crystal; symmetry; system; experiment; theory; remark; computed lowest direct band-gap energy E_dir [eV]
C₆H₂F₄O₂; P2₁/c; -; -; HSE06+D3(BJ); -; 4.348
monoclinic Cu₂GeS₃; -; (100) plane strained biaxially by -3%; unstrained Cu2GeS3 (Cc): band gap 1.65 eV (powder, 295 K, quantum-efficiency edge); B3LYP; -; 1.863
LaInHgTe3; Cmcm; -; -; r2SCANh; -; 1.361
beta-PbO; Pbcm; +3.6% biaxial strain in the (100) plane, other dimensions held; unstrained PbO (P4/nmm): smallest direct gap 2.84 eV (300 K, optical absorption); DD-RSH-CAM; -; 3.776
Al₅P₂AsSb₂; Imm2; -; -; DFT-HSE06; -; 1.527
Se; C2/c; P = 8 GPa; Se (P3221) at ambient pressure: smallest direct gap 1.95 eV (at an unstated temperature); TASK; doubtful: the gap is so narrow that the bands may be crossed or inverted; 0.324
K3AlF6; R-3; -; -; SOGGA; -; 6.706
Ar; R-3m; -; Ar (Fm-3m): band gap 14.16 eV (limit of the j=3/2 exciton series); HISS; -; 11.08